Task: estimate the DFT (LDA) result for stannite-type CZTSe (remark: without LO-TO splitting).
Answer: highest Γ-point phonon frequency 230 cm⁻¹
As measured, Cu2ZnSnSe4 (I-4) has a highest zone-centre phonon of 236 cm⁻¹ (powder, Raman).

Q: What does r2SCAN0 give for Ba3V2O8 [R-3m] (remark: without LO-TO splitting)?
A: The highest Γ-point phonon frequency is 916 cm⁻¹.